Computed values

* TaHf2CN2 (space group I4mm, tetragonal): DFT (r2SCAN) average volume per atom 11.5 Å3/atom
* Y4PSbBi2 (space group P2/m, monoclinic): r2SCAN+D3(BJ) average volume per atom 28.4 Å3/atom
* Cd2Hg3S5 (space group R3m): DFT (r2SCAN) (remark: without LO-TO splitting) highest phonon wavenumber at q = 0 (without LO–TO splitting) 288 cm^-1
* SrAu5 (space group P6/mmm), on the lattice of SrPt5: DFT (r2SCAN) (remark: doubtful) electrical resistivity at 300 K 23.2 μΩ·cm
* h-MgO (space group P63/mmc, hexagonal), pressurized to 2 GPa: r2SCAN0 calculated smallest direct gap 6.274 eV [observed: MgO (magnesia, Fm-3m) at ambient pressure: band gap = 7.8 eV]
* YLa3S6 (space group P3m1, trigonal): r2SCAN50 calculated band gap Eg 5.47 eV
* TlCdF6 (space group P-1, triclinic): rVV10 (remark: doubtful: it relaxed to a cell whose proportions differ from the given one's by over 8%) bulk elastic modulus 24 GPa
* Ba2BO3Br (space group P321, trigonal): DFT (PBEsol) formation energy -2.71 eV atom⁻¹
* Ga2AsSb (space group P3m1, trigonal): PET-OMAD-S (machine-learned potential) average volume per atom 25.6 Å3/atom
* Ni2CoSc3 (space group P4/mmm, tetragonal): DFT (PBEsol) average volume per atom 15.0 Å3/atom
* GaNi4Sc (space group Cmmm, orthorhombic): SevenNet-0 (machine-learned potential) wavenumber of the lowest-lying optical phonon at the Brillouin zone centre (negative if imaginary) 33.16 cm^-1
* Rh4As4Te3S (space group Cm, monoclinic): DFT (PBEsol) Debye characteristic temperature from elastic data 359.6 K
* CsY2TlSe4 (space group P-6m2): MACE-MPA-0 (machine-learned potential) (remark: without LO-TO splitting) highest phonon wavenumber at q = 0 (without LO–TO splitting) 229 cm^-1
* GaHg2Y3 (space group P4/mmm, tetragonal), using the Y3Au2Ga cell parameters: HSE12s calculated band gap Eg 0.00 eV
* Sn3GaC3N (space group Pm, monoclinic): DFT (PBEsol) formation energy 0.50 eV atom⁻¹
* Co2YP2 (space group I4/mmm, tetragonal): DFT (r2SCAN) net spin moment 0.32 μB/atom
* Mo3NbSe8 (space group P-6m2, hexagonal): rVV10 DOS within ~0.4 eV of EF 0.255 states/eV per atom, Hill shear modulus 27.87 GPa, Young's modulus (Voigt–Reuss–Hill average) 70.31 GPa, C11 152.1 GPa, C12 43.90 GPa, C13 14.12 GPa
* BiBa4AsO8 (space group Cmmm, orthorhombic), uniaxial strain ε = +1.5% along [100]: hybrid DFT (HSE06) calculated smallest direct gap 3.047 eV, elastic strain energy 1.451 meV atom⁻¹, σ (uniaxial, tension positive) 1.854 GPa
* Ge3C (space group Imm2, orthorhombic): DFT (r2SCAN) empirical-model Hv 11.78 GPa, polycrystalline longitudinal sound velocity 6.107 km/s, isotropic aggregate VS 3.731 km/s, Debye characteristic temperature from elastic data 476.7 K
* BeMg2S3 (space group Cc, monoclinic), +3% shear, axes [010] and [001]: DFT (r2SCAN) average nearest-neighbor distance 2.232 Å, minimum distance from S to its nearest neighbors 2.118 Å, first-shell S bond distance (max.) 2.190 Å
* TiRuTe (space group F-43m): DFT (r2SCAN) formation energy -0.69 eV atom⁻¹
* ZnAgAu2 (space group P4/mmm, tetragonal), pressurized to 9 GPa: PET-MAD-S 1.6 (machine-learned potential) average volume per atom 15.5 Å3/atom
* rock-salt ScS (space group Fm-3m), -2.25% uniaxial strain along [001]: optB86b-vdW average volume per atom 17.1 Å3/atom [observed: unstrained ScS (Fm-3m): volume = 17.23 Å³/atom (diffraction)]
* Ir3Ni (space group Pm-3m, cubic): DFT (r2SCAN) (remark: doubtful) net spin moment 0.54 μB/atom
* IrIn6 (space group P4/mmm), +1.5% biaxial strain in the (110) plane: OFR2 (remark: doubtful) DOS within ~0.2 eV of EF 0.480 states/eV per atom
* Ti3S2Se4 (space group P3m1), +1% biaxial strain in the (0001) plane, other dimensions held: HSE06+D3(BJ) DOS within ~0.2 eV of EF 0.106 states/eV per atom, elastic strain energy 2.167 meV atom⁻¹, mean biaxial stress (tension positive) 1.754 GPa
* MgInAlO4 (space group Imma): DFT (PBEsol) conduction-band effective mass 0.30 m_e
* Al2Ga4PSb5 (space group P3m1, trigonal): DFT (PBEsol) bulk elastic modulus 55 GPa
* In2Sc2LuN5 (space group Imm2, orthorhombic): DFT (PBEsol) formation energy -1.11 eV atom⁻¹
* HfGe2 (space group Cmcm): DFT (r2SCAN) (remark: without LO-TO splitting) highest phonon wavenumber at q = 0 (without LO–TO splitting) 237 cm^-1
* CdSr2AsSb (space group Cmc21, orthorhombic): PET-OMat-S (machine-learned potential) (remark: without LO-TO splitting) highest phonon wavenumber at q = 0 (without LO–TO splitting) 158 cm^-1
* Al2GaScN4 (space group Cmmm, orthorhombic), uniaxial strain ε = -1.2% along [100]: TM average volume per atom 9.4 Å3/atom